Calculated properties

| Compound | Symmetry | System | experimental value | Functional | Volume [Å³ per atom] |
|---|---|---|---|---|---|
| RuCoCu<sub>4</sub>Al<sub>6</sub> | P2/m, #10 | - | - | LDA | 13 |
| NbCr2RuCN | Pm | +2% biaxial strain in the (001) plane | - | PBE | 11 |
| PtLiGe<sub>2</sub> | Pnnm, #58 | - | - | SevenNet-l3i5 (machine-learned potential) | 16 |
| Re<sub>2</sub>S<sub>3</sub>Se | P3m1, #156 | - | - | LDA | 17 |
| HfMoN<sub>2</sub> | P-6m2, #187 | - | - | PBE | 11 |
| ZrSi<sub>5</sub>C<sub>6</sub> | P3m1, #156 | - | - | GFN1-xTB (tight binding) | 12 |
| Sr<sub>2</sub>ZrRuO<sub>6</sub> | P4/mbm, #127 | - | - | LDA | 12 |
| CoNiC2O6 | R-3 | +1.6% biaxial strain in the (10-10) plane | - | PBE | 10 |
| HfTi<sub>6</sub>N<sub>7</sub> | C2/m, #12 | under uniaxial strain of -0.8% in the [001] direction | - | r²SCAN | 10 |
| cubic SrRuO<sub>3</sub> | Pm-3m, #221 | - | SrRuO3 (Pnma): volume 12.08 Å³/atom (diffraction) | WC | 12 |
| MnZnTe<sub>2</sub> | Pnnm, #58 | - | - | LDA | 20 |
| ZrTiGeSi<sub>3</sub> | C2, #5 | +2% equibiaxial strain in (001) | - | SevenNet-0 (machine-learned potential) | 16 |
| La3Ni5Ge | Imma | - | - | PBE | 19 |
| WO<sub>3</sub> | P-42<sub>1</sub>m, #113 | -1.5% equibiaxial strain in (001) | unstrained WO3 (P21/c): volume 13.24 Å³/atom (diffraction) | PET-OMAD-S (machine-learned potential) | 14 |
| BaSrTi<sub>2</sub>O<sub>6</sub> | Fm-3m, #225 | -0.75% equibiaxial strain in (001) | - | MACE-MPA-0 (machine-learned potential) | 13 |
| BiMnS<sub>3</sub> | C2/m, #12 | +2.25% equibiaxial strain in (010) | - | rev-vdW-DF2 | 22 |